Compound  Space group  Case  Theory  Remark  Result  measured
AgAl2O3I  Cm  -  hybrid DFT (HSE06)  doubtful  calculated minimum direct band gap 0.297 eV  -
rhombohedral CaSiF6  R-3  -  DFT (r2SCAN)  -  average electron effective mass 0.59 m₀  -
Hf3Co  P4/mmm  -  DFT (r2SCAN)  -  calculated band gap 0.0 eV  -
triclinic RbCdYBr5Cl  P1  uniaxial [001] strain of +1%  DFT (r2SCAN)  -  atomic volume 37 A^3/atom  -
Na4H2O2BrCl  Pm  -  HSE06+BSE  -  binding energy Eb of the lowest-energy direct exciton 0.756 eV; energy of the lowest optically active exciton 4.283 eV; refractive index n at 589 nm with electron-hole interaction 1.727  -
trigonal LaY2LuO6  P3m1  (0001) biaxial strain, ε = -1.5%  DFT (r2SCAN)  without LO-TO splitting  maximum zone-center phonon frequency (no LO-TO splitting) 550 cm-1  -
tetragonal SrIrGe3  I4mm  -  DFT (LDA)  -  density of states within about 0.2 eV of the Fermi energy 0.333 states/eV per atom  -
rhombohedral Sc6TeSe12  R-3  -  SevenNet-0 (machine-learned potential)  without LO-TO splitting  maximum zone-center phonon frequency (no LO-TO splitting) 199 cm-1  -
orthorhombic Cd4SSe2Te  Amm2  -  DFT (r2SCAN)  -  hole conductivity effective mass (directional harmonic mean) 0.243 m₀  -
BaBeSnO4  Cm  -  DFT (LDA)  -  atomic volume 15 A^3/atom  -
rhombohedral BaSrSe2O8  R-3  -  AM05  -  atomic volume 16 A^3/atom  -
orthorhombic La2Au3Ga  Pmm2  -  DFT-PBEsol  -  lowest zone-centre optic mode frequency (negative when imaginary) 56.64 cm-1  -
monoclinic YSc2In3Te4S2  C2  -  DFT (r2SCAN)  -  average bond length from Te to its 6 closest atoms 3.176 angstrom; average bond length from S to its 6 closest atoms 3.028 angstrom  -
Fr4Na4TeSe3  I4mm  -  DFT (r2SCAN)  -  hole conductivity effective mass (directional harmonic mean) 1.077 m₀; largest normal-mode wavenumber at the simulation cell's Brillouin-zone center 199.2 cm-1; formation energy referenced to the P4/nmm phases of FrNaTe and FrNaSe 8.665 meV per atom  -
tetragonal SrGaSi  I41md  -  DFT-PBEsol  -  density of states within about 0.2 eV of the Fermi energy 0.417 states/eV per atom; polycrystalline shear modulus in the Voigt-Reuss-Hill approximation 42.72 GPa; Young's modulus E in the Hill approximation 102.3 GPa; c11 90.53 GPa; c12 36.11 GPa; c13 28.61 GPa  -
tetragonal CsAgC2  P4/mmm  -  DFT (r2SCAN)  without LO-TO splitting  maximum zone-center phonon frequency (no LO-TO splitting) 2011 cm-1  CsAgC2 (P42/mmc): highest zone-centre phonon 1965 cm⁻¹ (powder, Raman)